AcZn2VN4 (I-42m) was studied in DFT-r2SCAN, where its static dielectric constant equals 21.4.

BaAg2TiF8 (P2/m) ((100) biaxial strain, ε = -0.75%) was studied in DFT-r2SCAN, where its static dielectric constant equals 10.0.

Within DFT-PBEsol, MgZn4S3Te2 (Imm2) (remark: doubtful) is found to have a static dielectric constant of 9.9.

CsVOBrCl3 (P1) ((100) biaxial strain, ε = -2%) was studied in DFT-PBEsol (remark: doubtful), where its static dielectric constant equals 7.9.

InGa2AlAs4 (Cm) was studied in DFT-r2SCAN (remark: doubtful), where its static dielectric constant equals 13.1.

Within DFT-PBEsol, zincblende BP (F-43m) (under +4.5% shear between [001] and [110]) is found to have a static dielectric constant of 9.5. As measured, unstrained BP (F-43m) has a static permittivity of 11.

Within DFT-PBEsol, SrMgAsO4F (C2/c) (on the lattice of CaMgAsO4F) is found to have a static dielectric constant of 9.4.

zincblende BAs (at 3 gigapascals) was studied in DFT-r2SCAN, where its static dielectric constant equals 9.3.

Within DFT-PBEsol, ordered Hg0.25Mg0.75S (R3m) (remark: doubtful) is found to have a static dielectric constant of 9.1.

tetragonal LiYO2 (I41/amd) was studied in DFT-PBEsol, where its static dielectric constant equals 29.8.

Within DFT-r2SCAN, ordered Mg0.25Zn0.75Te (P-4m2) is found to have a static dielectric constant of 9.7.

AuAlS2 (C2/c) (+1.5% biaxial strain in the (001) plane) was studied in DFT-r2SCAN, where its static dielectric constant equals 12.3.

LaSe2 (C2/m) was studied in DFT-PBEsol, where its static dielectric constant equals 20.3.

Within DFT-PBEsol, CaBiO3 (R3) is found to have a static dielectric constant of 18.4.

NaHClBr (Cm) (+1.5% biaxial strain in the (100) plane) was studied in DFT-PBEsol, where its static dielectric constant equals 7.8.

Ca4BiS2Br (I4/mmm) was studied in DFT-PBEsol (remark: doubtful), where its static dielectric constant equals 20.0.

SrGeF6 (Fm-3m) was studied in DFT-r2SCAN, where its static dielectric constant equals 4.2.

AgGaSiSe4 (I-4) (same cell size and shape as AgInSiSe4) was studied in DFT-PBEsol, where its static dielectric constant equals 11.0.

Lu2BiPO6 (R3m) was studied in DFT-r2SCAN, where its static dielectric constant equals 8.9.

Within DFT-PBEsol, Mg3N2 (R-3c) (remark: doubtful) is found to have a static dielectric constant of 13.0.

Ba2In2O5 (Ima2) (+2% biaxial strain in the (001) plane, other dimensions held) was studied in DFT-PBEsol (remark: doubtful), where its static dielectric constant equals 18.1.

Within DFT-r2SCAN, Y2O3 (C2/m) is found to have a static dielectric constant of 18.8. Experiment gives Y2O3 (cubic, Ia-3) a static permittivity of 15.

Within r²SCAN+D3(BJ), paratellurite (TeO2) is found to have a static dielectric constant of 21.6. Experimentally, it has a static permittivity of 23.44 (paratellurite, single crystal, 300 K).

Within DFT-PBEsol, Cu2InGaO4 (C2/m) (remark: doubtful) is found to have a static dielectric constant of 9.7.

hexagonal La2O3 (P-3m1) (ε_[1-100] = +0.75%, uniaxial) was studied in DFT-r2SCAN, where its static dielectric constant equals 26.3. Experimentally, unstrained La2O3 (hexagonal, P-3m1) has a static permittivity of 30.

Within DFT-PBEsol, AlTaO4 (Cmmm) is found to have a static dielectric constant of 45.3.

Rb2PdTe2 (Immm) was studied in SG4 (remark: doubtful), where its static dielectric constant equals 11.2.

SrCu2SiS4 (I-42m) ((001) biaxial strain, ε = +1.2%) was studied in DFT-r2SCAN, where its static dielectric constant equals 10.4.

CsRbBr2F2 (I4mm) (at 2 gigapascals) was studied in DFT-r2SCAN, where its static dielectric constant equals 7.3.

Within DFT-r2SCAN, BeMg3Se4 (I-42m) is found to have a static dielectric constant of 7.2.

Cd2Mg2SeTe3 (P3m1) was studied in DFT-r2SCAN, where its static dielectric constant equals 8.7.

PbF4 (I41/amd) was studied in DFT-r2SCAN, where its static dielectric constant equals 9.1.